With HSE, we obtain for a (110) slab of Mg₄La₅Al in P4/mmm (10.9 Å film) a theoretical energy gap of 0.00 eV.
With HISS, we obtain for a (100) slab of Hg₂SnSiAs₄ in I-4 (6.0 Å film) a theoretical energy gap of 1.70 eV.
With MGGAC, we obtain for Cu₂SnCl₆ in R-3 (remark: doubtful: differences from other cells or methods may come from unequal k-meshes, smearings or other settings) a theoretical energy gap of 1.34 eV.
With HSE06+D3(BJ), we obtain for a sheet of IrPt2S6 in C2/m (2 layers) a theoretical energy gap of 0.00 eV.
Calculations on a (010) slab of double perovskite strontium yttrium tantalate (11.7 Å film) with HISS+SOC yield a theoretical energy gap of 5.50 eV. Measurements on bulk Sr2YTaO6 (P21/c) find an optical gap of 4.7 eV (at room temperature, from the onset of optical absorption).
With rVV10, we obtain for Hf₂PtS₃Se₃ in Cm a theoretical energy gap of 0.77 eV.
Calculations on a (001) slab of BaIrAs₂ in Cmcm (6.8 Å film) with HSEsol yield a theoretical energy gap of 0.00 eV.
With HSE12s, we obtain for a (100) slab of GaP (gallium phosphide) in P4₂/mnm (13.3 Å film) a theoretical energy gap of 2.15 eV. As measured, bulk GaP (zinc blende, F-43m) has a band gap of 2.26 eV (indirect).